| crystal | space group | measured | functional | mean atomic volume [Å³/atom] |
|---|---|---|---|---|
| Cd3HgTe4 | P-43m | - | PET-MAD-S 1.6 (machine-learned potential) | 35.3 |
| platinum palladium silver silicide (PtPdAgSi) | P4mm, tetragonal | - | PET-OMat-S (machine-learned potential) | 15.3 |
| CaC2 | P42/mnm | CaC2 (P-1): volume = 16.32 Å³/atom (diffraction) | r²SCAN+rVV10 | 17.1 |
| Pd2LaB2C | I4/mmm, tetragonal | - | MS-PBEl | 13.4 |
| SnPtTe3S | P3m1, trigonal | - | rVV10 | 27.1 |
| Ge7C | Amm2, orthorhombic | - | PET-MAD-S 1.6 (machine-learned potential) | 19.9 |
| YLaLiC3O9F | P3m1, trigonal | - | DFT (PBEsol) | 11.0 |
| intermetallic CuSn4 | Ccce, orthorhombic | - | DFT (PBEsol) | 23.3 |